Within HSE06 hybrid DFT, HgCdTeS in I212121, no. 24 is found to have a calculated direct band gap of 0.84 eV and a calculated band-gap energy (incl. SOC) of 0.69 eV. Within HSE06 hybrid DFT, Li2VO3 in C2/m is found to have a calculated direct band gap of 3.07 eV. SiAs4Se8 in F-43m, no. 216 was studied in HSE06 hybrid DFT, where its calculated direct band gap equals 1.75 eV and its calculated band-gap energy (incl. SOC) equals 0.98 eV. Sr3Ta6Si4O26 in P-62m, no. 189 was studied in HSE06 hybrid DFT, where its calculated direct band gap equals 4.75 eV. ordered inverse spinel Zn2SnO4 in P4122, no. 91 was studied in HSE06 hybrid DFT, where its calculated direct band gap equals 3.28 eV, its calculated band-gap energy (incl. SOC) equals 3.28 eV, its ρ_calc equals 6.40 g/cc and its ΔE vs. competing phases equals 8 meV per atom. As measured, Zn2SnO4 (spinel, Fd-3m) has a density of 6.393 g/cm³ (X-ray density). Within HSE06 hybrid DFT, BaCaGdNbO6 in P222, no. 16 is found to have a calculated direct band gap of 4.58 eV and a calculated band-gap energy (incl. SOC) of 4.55 eV. ilmenite-type LiNbO3 in R-3, no. 148 was studied in HSE06 hybrid DFT, where its calculated direct band gap equals 5.61 eV, its calculated band-gap energy (incl. SOC) equals 5.61 eV, its ρ_calc equals 4.40 g/cc and its ΔE vs. competing phases equals 24 meV per atom. Measurements on LiNbO3 (R3c) find a smallest direct gap of 4.3 eV (single crystal, 298 K, direct transition) and a band gap of 4.0 eV (approximate). Measurements on LiNbO3 (point group 3m, R3c) find a density of 4.7 g/cm³ (single crystal). cubic double perovskite Sr2AlNbO6 was studied in HSE06 hybrid DFT, where its calculated direct band gap equals 4.52 eV. ZnBeO2 in Pna21, no. 33 was studied in HSE06 hybrid DFT, where its calculated direct band gap equals 4.79 eV. GaSiO3 in I41/a was studied in HSE06 hybrid DFT, where its calculated direct band gap equals 4.39 eV. Cs6GaSb3 in P21/m was studied in HSE06 hybrid DFT, where its calculated direct band gap equals 1.16 eV, its calculated band-gap energy (incl. SOC) equals 1.00 eV, its ρ_calc equals 4.46 g/cc and its ΔE vs. competing phases equals -39 meV per atom. Within HSE06 hybrid DFT, BiAl(BO3)2 in C2 is found to have a calculated direct band gap of 6.03 eV and a calculated band-gap energy (incl. SOC) of 5.18 eV. In3AsSe6 in Pm, no. 6 was studied in HSE06 hybrid DFT, where its calculated direct band gap equals 1.83 eV and its calculated band-gap energy (incl. SOC) equals 1.09 eV. Cu2GaAlSe4 in P2221, no. 17 was studied in HSE06 hybrid DFT, where its calculated direct band gap equals 1.75 eV and its calculated band-gap energy (incl. SOC) equals 1.69 eV. When CuAl0.5Ga0.5Se2 (alloy) is measured, the band gap is 2.21 eV (single crystal, 10 K, from A exciton series, wavelength-modulated reflectivity). Gd3SbO3 in C2/m was studied in HSE06 hybrid DFT, where its calculated direct band gap equals 1.21 eV. Ga2AlN3 in Cmc21, no. 36 was studied in HSE06 hybrid DFT, where its calculated direct band gap equals 4.00 eV and its calculated band-gap energy (incl. SOC) equals 4.00 eV. Experiment gives Ga2AlN3 (alloy, P63mc) a band gap of 4.09 eV (film, photoluminescence peak). K3Tl(SeO3)2 in P-3, no. 147 was studied in HSE06 hybrid DFT, where its calculated direct band gap equals 4.67 eV, its calculated band-gap energy (incl. SOC) equals 3.94 eV, its ρ_calc equals 3.98 g/cc and its ΔE vs. competing phases equals 21 meV per atom. 4H-SiC was studied in HSEsol, where its calculated direct band gap equals 4.33 eV, its ρ_calc equals 3.27 g/cc and its ΔE vs. competing phases equals -312 meV per atom. In experiments on it, the density is 3.21 g/cm³ (4H). In experiments on SiC (3C, F-43m), the smallest direct gap is 6.0 eV (298 K). Ga2TeSe2 in Cc, no. 9 was studied in r2SCAN+rVV10, where its calculated direct band gap equals 0.91 eV. Within HSE06 hybrid DFT, LuScO3 in Ibca is found to have a calculated direct band gap of 5.70 eV. Ba2GeSe4 in P21/m, no. 11 was studied in HSE06 hybrid DFT, where its calculated direct band gap equals 2.35 eV and its calculated band-gap energy (incl. SOC) equals 2.28 eV. Ag2AlBO4 in I-4, no. 82 was studied in HSE06 hybrid DFT, where its calculated direct band gap equals 2.87 eV, its calculated band-gap energy (incl. SOC) equals 2.44 eV, its ρ_calc equals 6.05 g/cc and its ΔE vs. competing phases equals 66 meV per atom. ZrWO4 in I41/amd, no. 141 was studied in HSE06 hybrid DFT, where its calculated direct band gap equals 2.74 eV and its calculated band-gap energy (incl. SOC) equals 2.64 eV. Mg2HfO4 in C2/m, no. 12 was studied in HSE06 hybrid DFT, where its calculated direct band gap equals 5.49 eV. Within HSE06 hybrid DFT, AuInO2 in R-3m, no. 166 is found to have a calculated direct band gap of 2.47 eV. Within HSE06 hybrid DFT, Ag2HgSiTe3Se in Cm is found to have a calculated direct band gap of 0.93 eV and a calculated band-gap energy (incl. SOC) of 0.80 eV. Within r2SCAN meta-GGA, Fe3TiO8 in Immm, no. 71 is found to have a calculated direct band gap of 0.63 eV. Within r2SCAN+rVV10, GeAs2Se4 in R-3m is found to have a calculated direct band gap of 0.66 eV. Within HSE06 hybrid DFT, beta′-MoO3 in P21/c is found to have a calculated direct band gap of 2.83 eV. In experiments on MoO3 (orthorhombic alpha-MoO3, Pnma), the smallest direct gap is 3.2 eV (nanostructure, diffuse reflectance spectroscopy). Within r2SCANh, Lu6In5RhO18 in Cm, no. 8 is found to have a calculated direct band gap of 2.08 eV, a ρ_calc of 8.37 g/cc and a ΔE vs. competing phases of 78 meV per atom. Within HSE06 hybrid DFT, beta-ZnP2 is found to have a calculated direct band gap of 1.44 eV. As measured, it has a band gap of 1.6 eV (beta, monoclinic, exciton optical spectroscopy). Within HSE06 hybrid DFT, kyanite (Al2SiO5) in P-1, no. 2 is found to have a calculated direct band gap of 7.82 eV. Experiment gives Al2SiO5 (P-1) a band gap of 9.4 eV (kyanite, 300 K, normal-incidence specular reflectance).